Simulation summary

Crystal & Symmetry & Case & Method & V/N [Å³/atom] & experiment \\
\hline
Fe₂Ni intermetallic & I4/mmm, No. 139 & started as I4/mmm & r2SCAN meta-GGA & 11 & - \\
NbVSi₂ (niobium vanadium silicide) & Pmmm, No. 47 & - & GGA-PBE & 15 & - \\
VHfZrNbO₈ & I-4, No. 82 & at 3 GPa & r²SCAN+D3(BJ) & 11 & - \\
Cu₂AgSn intermetallic & Fm-3m, No. 225 & - & PET-OMat-S (machine-learned potential) & 16 & - \\
Mg2ZrTiS6 & R3 & -2% uniaxial strain along [11-20] & PET-OMAD-S (machine-learned potential) & 20 & - \\
Mg5ZnO6 & P31m & +2% biaxial strain in the (10-10) plane & GGA-PBEsol & 12 & - \\
W₆C₅ (tungsten carbide) & C2/m, No. 12 & - & DFT-LDA & 11 & - \\
B1 CsF & - & - & GGA-PBEsol & 26 & volume 27.11 Å³/atom (diffraction) \\
KNbF₆ (potassium niobium fluoride) & P4₂/mcm, No. 132 & - & GGA-PBEsol & 17 & KNbF6 (P-4c2): volume 16.85 Å³/atom (diffraction) \\
WMo2Si6 & C222 & - & rSCAN & 13 & - \\
Zn₃STe₂ & Cm, No. 8 & -3% biaxial strain in the (010) plane & Stillinger-Weber (force field) & 25 & - \\
BaCaZr₂O₆ (barium calcium zirconium oxide) & P4/mmm, No. 123 & at 8 GPa & PET-OMat-S (machine-learned potential) & 14 & - \\